Computed values

wurtzite InSb, -1% (11-20) biaxial strain | PBE (remark: without LO-TO splitting) | highest zone-center phonon 169 cm-1 [experiment: unstrained InSb (zincblende, F-43m): highest zone-centre phonon = 179.6 cm⁻¹ (300 K, polarized micro-Raman)]